Simulation summary

Compound; Symmetry; System; Functional; ΔHf [eV atom⁻¹]; experiment
MgO; -; at the r²SCAN equilibrium geometry; RPA; -3.07; formation enthalpy -601.6 kJ/mol
Rb2CuVS4; Fddd; -; vdW-DF2; -1.21; -
antifluorite Li2Se; Fm-3m; -; r²SCAN+D3; -1.46; formation enthalpy -401.8 kJ/mol, or -1.388 eV/atom
TaKO3; #221; -; PBE+D3; -2.73; formation enthalpy -1408 kJ/mol, or -2.919 eV/atom (perovskite, powder, calorimetry)